DFT results

We ran r2SCAN on ordered Mg₀.₅Zn₀.₅O (P3₁21, #152) and found that its ε_elec from r2SCAN is 3.78. When metaarsenous acid (HAsO₂) (Cmm2, #35) is calculated with r2SCAN, the ε_elec from r2SCAN is 3.23. We ran r2SCAN on CsSb₂F₇ (C2/c, #15) and found that its ε_elec from r2SCAN is 2.53. When ScAlO3 (P63/mmc) is calculated with r2SCAN, the ε_elec from r2SCAN is 3.76. When anhydrite (calcium sulfate) is calculated with r2SCAN, the ε_elec from r2SCAN is 2.61. Measurements on it find an electronic permittivity of 2.5 (anhydrite, polycrystal, optical frequencies). We ran r2SCAN on Na₅N₃Cl₄ (R3̄m, #166) and found that its ε_elec from r2SCAN is 2.36. When chalcopyrite beryllium silicon nitride (I4̄2d, #122) is calculated with r2SCAN, the ε_elec from r2SCAN is 4.29. We ran r2SCAN on monazite-type bismuth phosphate (P2₁/c, #14) and found that its ε_elec from r2SCAN is 4.18. We ran r2SCAN on Bi₂CsF₇ (Cmmm, #65) and found that its ε_elec from r2SCAN is 2.72. When HfSiO4 (I41/amd) is calculated with r2SCAN, the ε_elec from r2SCAN is 3.70. Experiment gives HfSiO4 (phase not stated) an electronic permittivity of 3.8. We ran r2SCAN on BeSrSi₂N₄ (P6̄2c, #190) and found that its ε_elec from r2SCAN is 4.08. When lithium hydroxide (LiOH) (P4/nmm, #129) is calculated with r2SCAN, the ε_elec from r2SCAN is 2.23. We ran r2SCAN on ordered Cs₁.₅Na₀.₅MoO₄ (P3̄m1, #164) and found that its ε_elec from r2SCAN is 2.75. We ran r2SCAN on orthorhombic silver indium sulfide and found that its ε_elec from r2SCAN is 6.44. When BN (P3112) is calculated with r2SCAN, the ε_elec from r2SCAN is 3.81. As measured, BN (F-43m) has an electronic permittivity of 4.5. When Li2RaBaH6 (P4/mmm) is calculated with r2SCAN, the ε_elec from r2SCAN is 4.45.